fluorite-type SrCl$_{2}$ (space group Fm$\bar{3}$m, cubic), -3% uniaxial deformation along [111]; HSE06@PBE; calculated energy gap: 6.73 eV [lab value: unstrained SrCl2 (Fm-3m): band gap 7.5 eV (Cl K and L2)]
RbN$_{3}$ (space group P4/mmm, tetragonal); r²SCAN; calculated energy gap: 4.24 eV
NiAs-type SnCu (space group P6$_{3}$/mmc, hexagonal), +2% uniaxial deformation along [0001]; DFT-LDA; calculated energy gap: 0.00 eV
InAlO3 (space group R3m), -1% biaxial strain in the (0001) plane; HSE06@PBE; calculated energy gap: 4.04 eV